Simulation summary

Nb3VO8 (Immm) was studied in HSEsol, where its net moment equals 0.33 μB per atom.
Within r²SCAN+rVV10, a neutral Co-on-Fe antisite in FeCo2PtNi4 (P-4m2) (32-atom cell, from the pure elements) (remark: doubtful: it includes the strain energy of another functional's geometry) is found to have a defect formation energy of 0.25 eV.
An atomically thin sheet of monoclinic In4TeSe2S (No. 6) (number of layers: 1) was studied in LDA, where its computed smallest direct gap equals 1.297 eV.
An Al_{Cd} center in hexagonal CdTe (doped with 5.56% aluminum) was studied in WC, where its computed widest gap near the Fermi level equals 0.712 eV and its computed gap between filled and empty levels equals 0.000 eV. In the lab, CdTe (P63mc) shows a band gap of 1.47 eV (film, UV-Vis absorption).
A Cl_{Se} center (site 4 of 5) in trigonal Pt3TeSe5 (No. 156) (doped with 20% chlorine) was studied in r2SCAN, where its density of states within about 0.4 eV of the Fermi level equals 0.417 states/eV per atom.
A neutral Va_{Ga} center in calcite-type GaBO3 (pure-element reservoirs, 40-atom supercell) was studied in PBEsol, where its defect formation energy equals 10.24 eV.
A sheet of α-AgF2 (Pbca) (2 layers) was studied in LDA, where its work function equals 7.33 eV.
rhombohedral TiSiC2 (No. 160) was studied in LAK (remark: doubtful: it includes the strain energy of another functional's geometry), where its energy of formation equals -0.17 eV per atom.
Within MS2, trigonal copper zirconium phosphide Cu2ZrP2(0001) (No. 164) (18.3 Å thick film) is found to have a density of states within about 0.2 eV of the Fermi level of 0.152 states/eV per atom.
Within vdW-DF2, a sheet of Janus SnSSe (P3m1) (1 layer) (remark: doubtful: it includes the strain energy of another functional's geometry) is found to have an energy of formation of -0.18 eV per atom.
B1 TaC(001) (11.1 Å thick film) was studied in PBEsol, where its work function equals 3.69 eV. In the lab, it shows a work function of 4.3 eV ((001) face, experiment quoted from Aizawa).
Within SCAN, WCu5 (P6322) is found to have a computed band gap of 0.00 eV.
RbKSn8P6O24 (R3) was studied in MACE-MPA-0 (machine-learned potential), where its bulk modulus equals 15 GPa.
Within PBE0@PBE, BaCdAsF (P4/nmm) is found to have a computed smallest direct gap of 2.351 eV.
tetragonal hafnium tungsten chromium nitride HfW2CrN2(110) (No. 99) (4.3 Å thick film) was studied in PET-OMat-S (machine-learned potential), where its surface energy equals 1.72 J/m².
Within PBE, a neutral Bi_{Se} center in tetragonal Bi2O2Se (No. 139) (pure-element reservoirs, 25-atom supercell) is found to have a defect formation energy of 2.53 eV.
Within HSE06@PBE, the (11-20) surface of YSeH (P-6m2) (7.6 Å film) is found to have a computed smallest direct gap of 2.551 eV.
Within HSE06@PBE, rock salt RbCl(001) (No. 225) (9.8 Å thick film) is found to have an electron affinity of 1.01 eV. As measured, RbCl (Fm-3m) has an electron affinity of 0.5 eV (film, photoelectric yield with synchrotron radiation).
Within PBEsol, cubic tin germanide SnGe(110) (No. 216) (6.5 Å layer with hydrogen surface passivation) is found to have a computed smallest direct gap of 1.201 eV.
orthorhombic iron antimonide FeSb2 (No. 58) was studied in PBEsol (remark: doubtful), where its density of states within about 0.2 eV of the Fermi level equals 0.491 states/eV per atom.
Within HSE06@PBE, tetragonal BSbO4(110) (No. 141) (8.9 Å thick film) is found to have a computed smallest direct gap of 3.369 eV.
A Cl_{O} center (4-fold site) in orthorhombic Na4SeSO8 (No. 22) (1 in every 16 substituted) was studied in HSE06@PBE, where its computed widest gap near the Fermi level equals 3.230 eV, its computed gap between filled and empty levels equals 1.721 eV, its net spin moment of the cell equals 1 μB and its largest spin moment on one atom equals 0.140 μB.
Within PBEsol, a F_{O} center (site 3 of 4) in rhombohedral strontium calcium iridium oxide SrCaIr3O8 (No. 160) (1 in every 16 substituted) is found to have a substitution energy of -0.38 eV.
Within PBE+D3(BJ), the (110) surface of LiCuH2 (I-42d) (6.0 Å film) is found to have an ionization potential of 4.25 eV.
triclinic GaAl4AsSb4(010) (No. 1) (8.7 Å thick film) was studied in r2SCAN, where its electron affinity equals 4.05 eV.
Within SevenNet-0 (machine-learned potential), rhombohedral In2PSb (No. 160) is found to have an energy of formation of -0.12 eV per atom.
trigonal cadmium mercury beryllium sulfide CdHgBe2S4 (No. 156) was studied in r²SCAN+D3(BJ)-ATM (remark: doubtful: it includes the strain energy of another functional's geometry), where its energy of formation equals -0.76 eV per atom.
Within RPBE, orthorhombic tungsten molybdenum silicide WMo2Si6 (No. 71) is found to have a density of states within about 0.2 eV of the Fermi level of 0.083 states/eV per atom.
Within HSE06@PBE, an atomically thin sheet of rhombohedral In2SeS (No. 160) (2L) is found to have a computed smallest direct gap of 1.857 eV.
Within PBE+D3(BJ), an atomically thin sheet of monoclinic Sn2S3Se (No. 12) (2L) is found to have an ionization potential of 6.23 eV.
Within PBE, hexagonal lithium chloride LiCl(10-10) (No. 186) (3.4 Å thick film) is found to have an electron affinity of 1.61 eV.
Within PBE+D3(BJ), a sheet of tetragonal FeTe (P4/nmm) (2 layers) is found to have a net moment of 1.02 μB per atom.